ZnFe2 [Fd-3m]; r²SCAN; volume: 13 Å³/atom
CsSrCl3 [R-3]; r²SCAN+rVV10; volume: 38 Å³/atom
CsBrF2 [R-3m]; r²SCAN+rVV10; volume: 23 Å³/atom
Sm3B4N [R-3m]; PBE; volume: 14 Å³/atom
Sr2CaF6 [Immm]; r²SCAN0; volume: 15 Å³/atom
Mn3Li5P4 [P-42m]; r²SCAN; volume: 16 Å³/atom
AlLiF4 [I41md]; r²SCAN; volume: 9 Å³/atom
MnNiYO4 [P21]; r²SCAN+U+rVV10; volume: 11 Å³/atom
NaB3P [P-3m1]; HSE06; volume: 13 Å³/atom
GaCoMn8 [Pmn21]; r²SCAN; volume: 14 Å³/atom
PtK2Te2 [Immm]; optB86b-vdW; volume: 32 Å³/atom
LiNaS [P4/nmm]; HSEsol; volume: 17 Å³/atom
Fe2O3 [Cmc21]; r²SCAN+U; volume: 11 Å³/atom; vs expt.: Fe2O3 (R-3c): volume = 10.09 Å³/atom (diffraction)
U3CaN6 [P-3m1]; r²SCAN; volume: 14 Å³/atom
Co2MoV [Fm-3m]; r²SCAN; volume: 13 Å³/atom
Ta2CaO6 [Cmc21]; r²SCAN; volume: 13 Å³/atom; vs expt.: Ta2CaO6 (Pnma): volume = 12.41 Å³/atom (diffraction)
RuCu2Na2O6 [C2/m]; r²SCAN; volume: 11 Å³/atom
CdI2 [P42/nmc]; PBE; volume: 48 Å³/atom; vs expt.: CdI2 (P3m1): volume = 35.47 Å³/atom (diffraction)
Bi3O4HS [P21/m]; r²SCAN+rVV10; volume: 15 Å³/atom
CsRbCrO4 [C2/m]; r²SCAN; volume: 20 Å³/atom
LaAcTi2O6 [Imm2]; r²SCAN; volume: 13 Å³/atom
InRh2Sc [Fm-3m]; r²SCAN; volume: 16 Å³/atom
Sn2KCsI6 [Cm]; r²SCAN+rVV10; volume: 45 Å³/atom
InZrRh2 [Fm-3m]; r²SCAN; volume: 17 Å³/atom
BaCuScTeS2 [Cmcm]; r²SCAN; volume: 25 Å³/atom
PdFe3 [Pm-3n]; PBE; volume: 13 Å³/atom; vs expt.: PdFe3 (Pm-3m): volume = 13.91 Å³/atom (diffraction)
Co2ZrGe2 [I4/mmm]; PBE; volume: 15 Å³/atom
FeNd2RaO5 [I4/mcm]; r²SCAN; volume: 15 Å³/atom
Sc2Y2La2O9 [C2/m]; PBE; volume: 14 Å³/atom
Fe2F5 [C2/c]; r²SCAN+U; volume: 13 Å³/atom
FeK2Se2 [Ibam]; HSE06; volume: 30 Å³/atom
HgNaO [P4/nmm]; HSE06; volume: 22 Å³/atom